Computed values

We ran PBE on Sn4SiC3 (P3m1) (remark: doubtful: it includes the strain energy of another functional's geometry) and found that its formation energy is 1.08 eV/atom.
We ran PBE on ordered Sn<sub>0.125</sub>Ge<sub>0.625</sub>Si<sub>0.25</sub> (R3m) (remark: doubtful) and found that its density of states within about 0.2 eV of the Fermi energy is 0.027 states/eV per atom.
We ran PET-OMAD-S (machine-learned potential) on Ru<sub>5</sub>Pt (P-6m2) and found that its formation energy is 0.02 eV/atom.
When TaWC (C2/m) is calculated with MACE-MPA-0 (machine-learned potential), the lowest zone-centre optic mode frequency (negative when imaginary) is 93.44 cm-1.
When Cu<sub>4</sub>SnP<sub>10</sub> (R3m) is calculated with HSEsol, the calculated smallest direct gap is 1.415 eV.
We ran GFN1-xTB (tight binding) on Ge3Sn (P-3m1) (+1.6% biaxial strain in the (0001) plane) and found that its ΔE vs. the undeformed cell is 3.900 meV per atom and its mean in-plane stress (negative in compression) is 1.542 GPa.
We ran PET-OMat-S (machine-learned potential) on NiCu<sub>3</sub>Al<sub>4</sub> (P4/mmm) and found that its mean atomic volume is 12.9 Å^3/atom.
We ran GW (G0W0@PBEsol) on HfTi3O8 (P2/m) (-1.5% biaxial strain in the (001) plane) and found that its calculated band-gap energy is 3.56 eV.
We ran PBEsol on Cd4SeTe3 (P3m1) (+2% biaxial strain in the (0001) plane, other dimensions held) and found that its calculated band-gap energy is 0.30 eV.
We ran SevenNet-l3i5 (machine-learned potential) on V<sub>2</sub>TaMoO<sub>8</sub> (Cmmm) (-1.5% uniaxial strain along [100]) and found that its ΔE vs. the undeformed cell is 0.998 meV per atom and its axial stress under uniaxial loading (tensile positive) is -3.165 GPa.
When MnP-type NiGe is calculated with PBE, the length of lattice vector a is 5.407 Å, the b-axis lattice constant is 3.477 Å, the c is 5.828 Å, the crystal density is 7.962 g/cm^3, the nearest-neighbor distance averaged over all atoms is 2.353 Å and the minimum first-shell distance around Ni is 2.353 Å. When it is measured, a = 5.4, b = 3.45, c = 5.85 Å (powder, X-ray diffraction, on the paper's own axes).
When Ba<sub>2</sub>BiIrO<sub>6</sub> (Fm-3m) is calculated with PBEsol, the crystal density is 8.457 g/cm^3, the nearest-neighbor distance averaged over all atoms is 2.199 Å, the length of lattice vector a is 8.463 Å and the mean distance d<sub>avg</sub> of the 6 nearest atoms from the Bi site is 2.271 Å. Experiment gives it a = 8.518 Å (cubic rock-salt-ordered double perovskite, 500 K).
When Zr<sub>2</sub>TiN<sub>3</sub> (P-3m1) is calculated with PBE, the density of states within about 0.2 eV of the Fermi energy is 0.343 states/eV per atom.
When ScN (P6<sub>3</sub>mc) (on the lattice of InN) is calculated with PET-MAD-S 1.6 (machine-learned potential), the bulk modulus B<sub>0</sub> is 99 GPa. In the lab, ScN (Fm-3m) shows a bulk modulus of 221 GPa (powder, synchrotron XRD in a diamond anvil cell to 53.9 GPa).
When Mn<sub>5</sub>Pt<sub>2</sub>Pd<sub>3</sub> (P2/m) (+3.6% biaxial strain in the (010) plane) is calculated with PBE, the mean atomic volume is 15.8 Å^3/atom.
When TaPtSe<sub>4</sub> (P2/m) is calculated with PBE, the density of states within about 0.2 eV of the Fermi energy is 0.549 states/eV per atom.
When Co2AgAl2 (I4/mmm) is calculated with SevenNet-l3i5 (machine-learned potential) (remark: doubtful: it relaxed to a cell whose proportions differ from the given one's by over 8%), the mean atomic volume is 13.5 Å^3/atom.
We ran PET-MAD-S 1.6 (machine-learned potential) on AgGaOS (Pmm2) (-2.4% biaxial strain in the (010) plane) and found that its mean atomic volume is 16.8 Å^3/atom.
When ordered W<sub>0.5</sub>Mo<sub>0.5</sub>N (Pmm2) (-1.5% uniaxial strain along [100]) is calculated with LAK, the density of states within about 0.2 eV of the Fermi energy is 0.505 states/eV per atom and the Fermi-surface average of v<sub>F</sub> is 5.604 10⁵ m/s.
When wurtzite ZnO (P63mc) is calculated with SevenNet-l3i5 (machine-learned potential) (remark: without LO-TO splitting), the highest optical phonon frequency at Γ is 512 cm-1. Measurements on ZnO (P63mc) find a highest zone-centre phonon of 551.7 cm⁻¹ (single crystal, 10 K, inelastic neutron scattering).
We ran PBE on YCu (Pm-3m) and found that its mean atomic volume is 21.1 Å^3/atom.
When Sc<sub>2</sub>InAl<sub>3</sub>N<sub>6</sub> (C2/m) is calculated with PET-OMat-S (machine-learned potential), the bulk modulus B<sub>0</sub> is 136 GPa.
When cubic Cs<sub>2</sub>SnBr<sub>6</sub> is calculated with revPBE, the bulk modulus B<sub>0</sub> is 5 GPa. In the lab, it shows a bulk modulus of 11 GPa (powder, synchrotron X-ray diffraction to 20 GPa).
When ordered CuCl<sub>0.5</sub>Br<sub>0.5</sub> (R-3m) is calculated with GFN1-xTB (tight binding), the calculated band-gap energy is 1.25 eV.
When AsPTe<sub>3</sub> (C2/m) is calculated with optB88-vdW, the lowest zone-centre optic mode frequency (negative when imaginary) is 38.42 cm-1.
When m-HfO<sub>2</sub> (-2.25% biaxial strain in the (001) plane) is calculated with vdW-DF-cx, the electron band mass is 1.35 mₑ.
When C2MnO6 (P21/c) (biaxial ε_∥ = +2.4%, (001) plane) is calculated with PBE+D3(BJ), the magnetization M is 0.33 Bohr magnetons per atom.
When ordered Cd<sub>0.5</sub>Zn<sub>0.5</sub>S<sub>0.5</sub>Se<sub>0.5</sub> (Pmm2) is calculated with PBE, the calculated band-gap energy is 0.88 eV. As measured, Cd0.5Zn0.5S0.5Se0.5 (wurtzite, P63mc) has a band gap of 2.45 eV (film, 300 K, optical transmission).
We ran PBEsol on purple gold (AuAl<sub>2</sub>) (on the lattice of AuGa2) and found that its density of states within about 0.2 eV of the Fermi energy is 0.308 states/eV per atom, its Fermi-surface average of v<sub>F</sub> is 10.96 10⁵ m/s, its isotropic shear modulus μ (Hill approximation) is 40.03 GPa, its E<sub>Hill</sub> is 105.2 GPa, its C<sub>11</sub> is 131.2 GPa and its C<sub>12</sub> is 75.23 GPa.
We ran optB88-vdW on GeZrN<sub>2</sub> (R-3m) and found that its isotropic shear modulus μ (Hill approximation) is 96.17 GPa, its E<sub>Hill</sub> is 238.8 GPa, its C<sub>11</sub> is 307.2 GPa, its C<sub>12</sub> is 80.07 GPa and its C<sub>13</sub> is 75.53 GPa.
When Sc<sub>2</sub>Al<sub>3</sub>BN<sub>6</sub> (Cm) is calculated with r2SCAN, the orientationally averaged effective hole mass (harmonic average) is 2.663 mₑ.
We ran GFN1-xTB (tight binding) on Ga<sub>2</sub>AlAs<sub>3</sub> (C222<sub>1</sub>) and found that its mean atomic volume is 23.2 Å^3/atom.